First-principles data

formula	symmetry	system	experimental value	method	result
TlBi	P4/mmm, tetragonal	-	-	r²SCAN+rVV10	calculated density 11.08 g cm⁻³
Ca5La4Pd6	R3, rhombohedral	-	-	r2SCAN	E_f -0.7 eV per atom
Mg2PbBi2	P-3m1, trigonal	-	-	r²SCAN+rVV10, averaged at 300 K	⟨mh*⟩ 0.33 m₀
CaPdCu2Be2	Cmmm, orthorhombic	-	-	r2SCAN	net magnetization 0.0 μB per atom
Hf4CN3	I4/mmm, tetragonal	wavelength: 800, thickness: 10	-	PBEsol	minimum plasma frequency over polarization directions 5.45 eV; ratio of the second-largest to the largest principal plasma energy 1; width of the transparency window above the lowest plasmon 0.00 eV; 800 nm reflectivity 93 %; −ε1/ε2 at 800 nm 5.28; color coordinate L* 89
ZnPd(CN)4	P42/mcm, tetragonal	-	-	r2SCAN	E_f 0.2 eV per atom
AgAlTe2	I-42d, tetragonal	-	-	r²SCAN+rVV10	maximum eigenvalue of the hole effective-mass tensor 0.70 m₀; splitting between the top two valence bands at the VBM 0.20 eV; minimum CB to CB+1 separation ΔE_min around the CBM 0.41 eV; minimum VB1–VB2 splitting over states near the VBM 0.12 eV; abs(Ec↑ − Ec↓) 0.00 eV; magnitude of the exchange splitting of the valence band edge 0.00 eV
KN3	Pnnm, orthorhombic	-	KN3 (I4/mcm): volume = 16.62 Å³/atom (diffraction)	r²SCAN+rVV10	V/N 19 Å³/atom
BaIrSn3	I4mm, tetragonal	-	-	r2SCAN	hyperbolic window width ΔE 0.00 eV; C* 2; color coordinate L* 75; CIELAB a* 2; colour coordinate b* 1; minimum plasma frequency over polarization directions 3.23 eV
KLiCoH5	Amm2, orthorhombic	-	-	r2SCAN	net magnetization 0.0 μB per atom
ordered GaI0.5Cl3.5	C2, monoclinic	-	-	r²SCAN+D4	calculated density 2.50 g cm⁻³
Li9Zn2P2F7	P4/nmm, tetragonal	-	-	r²SCAN, harmonic	minimum optical phonon frequency at q = 0 (r2SCAN, imaginary given as negative) 27 cm^-1; maximum Γ-point phonon frequency ω_max (r²SCAN, no non-analytic term correction) 660 cm^-1; r2SCAN frequency of the softest cell-doubling mode (imaginary shown as negative) 14 cm^-1; r2SCAN most negative phonon frequency (0 if no imaginary modes) 0 cm^-1; maximum phonon energy ħω_max (r²SCAN) 664 cm^-1; average phonon frequency ⟨ω⟩ calculated with r2SCAN 300 cm^-1